First-principles data

formula; space group; experiment; method; low-frequency dielectric constant
lanthanum dititanate; No. 4; static permittivity 50 (ceramic); RPBE; 56.7
LiFePO4; Pnma; -; PBE+U; 9.7
CaCuP2O7; No. 14; static permittivity 9.8 (monoclinic, ceramic, LCR meter); DFT-LDA; 8.6
magnesium niobate; No. 60; static permittivity 21.4 (ceramic, at microwave frequency); HSE; 21.7
BaEr2ZnO5; No. 62; static permittivity 16.3 (ceramic, at 9.9 GHz); r2SCAN+D3; 17.7
CsCl-type cesium bromide; -; static permittivity 6.51 (CsCl type); B3LYP; 9.9
tetragonal cadmium diphosphide; -; -; BLYP; 12.8
orthorhombic tin(II) selenide; No. 62; static permittivity 45 (orthorhombic, distorted NaCl); r²SCAN; 24.9
thortveitite-type manganous pyrophosphate; No. 12; static permittivity 7.34 (powder, microwave dielectric measurement); GGA-PBEsol; 11.6
X2 phase yttrium monosilicate; -; static permittivity 10.96 (middle principal value, infrared generalized ellipsometry); r2SCAN+rVV10; 11.2
gallium antimonide; -; static permittivity 15 (listed only as dielectric constant); HSEsol; 14.9
α-dibismuth trimolybdenum dodecaoxide; -; static permittivity 19 (ceramic, at microwave frequency); r²SCAN; 25.3
B1 barium selenide; -; static permittivity 10.7; revPBE+D3; 13.1
BaSm2CuO5; No. 62; static permittivity 16.5 (at 9.9 GHz); GGA-PBEsol; 23.2
rocksalt strontium selenide; -; static permittivity 8.5; r2SCAN+rVV10; 10.2
M-fergusonite samarium niobate; -; static permittivity 18.8 (ceramic, microwave frequency (GHz)); revPBE+D3; 21.8
zincblende beryllium telluride; -; -; GGA-PBE; 8.6
rutile stannic oxide; No. 136; static permittivity 14 (cassiterite, natural mineral grains); DFT-LDA; 12.0
chalcopyrite zinc silicon arsenide; -; -; PBE0; 11.6
KTP-type potassium titanyl arsenate; -; static permittivity 18; r2SCAN0; 15.8
lithium metagermanate; No. 36; static permittivity 9.5 (single crystal, SAW substrate); DFT-LDA; 6.6
alpha-potassium nitrate; No. 62; static permittivity 5 (niter); GGA-PBEsol; 4.8
xenotime terbium orthophosphate; -; static permittivity 8.5 (ceramic, microwave frequency); BLYP; 9.5
BaLa2ZnO5; No. 140; static permittivity 20.3 (ceramic, microwave frequency); HSEsol; 28.8
Ca3Al2Si3O12; No. 230; static permittivity 7.6 (grossularite garnet); B3LYP; 9.2
manganocolumbite (manganese niobate); -; static permittivity 22.4 (ceramic, microwave frequency); PBE0; 23.2
magnesium silicide; No. 225; static permittivity 18.8; revPBE+D3; 20.3
monoclinic neodymium orthophosphate; -; static permittivity 10.3 (ceramic, microwave frequency); HSE06+D3; 10.4
zincblende zinc(II) sulfide; No. 216; static permittivity 8.3 (sphalerite, mineral); PBE+D3; 8.9
BaGa2Si2O8; No. 15; BaGa2Si2O8 (phase not stated): static permittivity 7.6 (ceramic, microwave frequency); GGA-PBEsol; 8.5
rhombohedral LN; No. 161; static permittivity 28 (single crystal, 298 K, component along modulating field); RPBE; 33.6
Ruddlesden-Popper strontium orthotitanate; -; static permittivity 37 (ceramic, microwave frequency); r²SCAN; 59.7